Simulation summary

* B4NAsSb2 (Amm2): vdW-DF2 formation energy 0.63 eV/atom
* A15 V3Au (Pm-3n), +1.5% equibiaxial strain in (111): r²SCAN lattice constant a 4.866 Å, density 10.09 g/cm³, mean distance to the nearest neighbour 2.502 Å, shortest distance from V to its first shell of neighbours 2.433 Å, longest distance from V to its first shell of neighbours 3.045 Å, strain normal to the (111) plane -1.738 % [measured: unstrained V3Au (A15, Pm-3n): a = 4.883 Å]
* MnRu2As (P4/mmm), up-up-down magnetic order: GGA-PBEsol magnetic moment 0.27 μB/atom
* MnFe3PtNi3 (Imm2): GGA-PBEsol density of states within about 0.2 eV of the Fermi level 1.002 states/eV per atom, spin polarisation near the Fermi level 6.90 %, largest spin moment on one atom 2.636 μB
* GeBi2S4 (I-4m2): SevenNet-l3i5 (machine-learned potential) (remark: without LO-TO splitting) highest zone-center phonon 214 cm-1
* Hf2W7 (P-3m1), -2% equibiaxial strain in (0001): r²SCAN calculated band gap 0.00 eV
* AgGa2PSe2 (I-4m2): r²SCAN volume 23.2 Å³/atom
* InGa3As3P (R3m): GGA-PBEsol calculated smallest direct gap 0.348 eV
* TaNb2VO10 (Cm), at 6 GPa: r²SCAN calculated band gap 1.65 eV
* MoRu6Co (Cmm2): MACE-MPA-0 (machine-learned potential) lowest optical phonon at the zone centre (negative if imaginary) 113.4 cm⁻¹
* Bi3Se4 (R-3m), uniaxially strained by -1% along [0001]: r2SCAN+D3(BJ) mean transverse strain 0.225 %
* Fe3Ni2 (P4/mmm), uniaxially strained by -0.8% along [100]: GGA-PBEsol density of states within about 0.2 eV of the Fermi level 0.720 states/eV per atom, spin polarisation near the Fermi level -6.47 %, largest spin moment on one atom 2.488 μB, energy relative to the unstrained cell 0.666 meV/atom, uniaxial stress, positive in tension -2.877 GPa [measured: unstrained Fe0.6Ni0.4 (alloy, Fm-3m): ordered moment = 2.44 μB (polycrystal, for Fe, 298 K, disordered, neutron scattering)]
* CdHg3Te4 (I-42m): HISS+SOC calculated band gap 0.34 eV
* Al5P4Sb (R3m), uniaxially strained by +1.5% along [0001]: HSE calculated band gap 0.50 eV
* Mn2AlZn (P4/mmm): AM05 magnetic moment 1.27 μB/atom
* K2SiAsP (Ima2), uniaxially strained by -1.6% along [001]: GLLB-SC calculated smallest direct gap 3.033 eV
* Cd5HgO6 (C2/m), +1.6% equibiaxial strain in (001): LAK reflectance at 589 nm 20.57 %, refractive index at 589 nm 2.575, extinction coefficient at 589 nm 0.432, refractive index at 193 nm 1.901, extinction coefficient at 193 nm 1.011
* zirconium digermanide (P6222): OFR2 volume 17.8 Å³/atom [measured: ZrGe2 (Cmcm): volume = 17.78 Å³/atom (diffraction)]
* SrCa3Ir2Ag2N2 (Fmmm): OFR2 (remark: doubtful: it includes the strain energy of another functional's geometry) formation energy -0.59 eV/atom
* 3R-tantalum(IV) sulfide, +1% equibiaxial strain in (0001): BEEF-vdW volume 21.5 Å³/atom [measured: unstrained TaS2 (Fmm2): volume = 35.06 Å³/atom (diffraction)]
* GeSi10C5 (P3m1), at 16 GPa: rev-vdW-DF2 density of states within about 0.4 eV of the Fermi level 0.256 states/eV per atom
* Ag2CaCl4 (C2/m), on the lattice of Ag2CaBr4: LAK calculated smallest direct gap 2.909 eV
* PbLaN (P4/nmm): vdW-DF3-opt1 density of states within about 0.2 eV of the Fermi level 0.731 states/eV per atom
* Pb3SnO (Pm-3m): SCAN+rVV10 density of states within about 0.2 eV of the Fermi level 0.208 states/eV per atom
* Ta3NbRu4 (I4/mmm), uniaxially strained by +0.8% along [110]: r²SCAN lattice constant a 4.324 Å, lattice constant c 13.62 Å, density 13.56 g/cm³, mean distance to the nearest neighbour 2.715 Å, shortest distance from Ta to its first shell of neighbours 2.678 Å, longest distance from Ta to its first shell of neighbours 3.401 Å
* Ag2GeSTe2 (Cmc21), +1.6% uniaxial strain along [100], other dimensions held: r²SCAN median energy of the optical transitions 2.881 eV, energy relative to the unstrained cell 1.214 meV/atom, uniaxial stress, positive in tension 0.931 GPa
* C4H5BrN2O (P-1), at 3 GPa: r2SCAN+D4 volume 9.3 Å³/atom [measured: C4H5BrN2O (P-1) at ambient pressure: volume = 11.53 Å³/atom (293 K, diffraction)]
* molybdenum monophosphide (P63/mmc), -1% equibiaxial strain in (0001): r²SCAN lowest optical phonon at the zone centre (negative if imaginary) 170.5 cm⁻¹
* NiPdAu7 (P-31m): MS1 (remark: doubtful: it includes the strain energy of another functional's geometry) formation energy 0.02 eV/atom
* Hf2NbSe2Te4 (P3m1): r2SCAN+D3(BJ) formation energy -0.99 eV/atom
* CdAlF5 (Immm): r²SCAN (remark: doubtful) hole mass (harmonic mean over directions) 4.200 m_e
* Ti2FeCu (P4/mmm): GGA-PBEsol elastic Debye temperature 386.4 K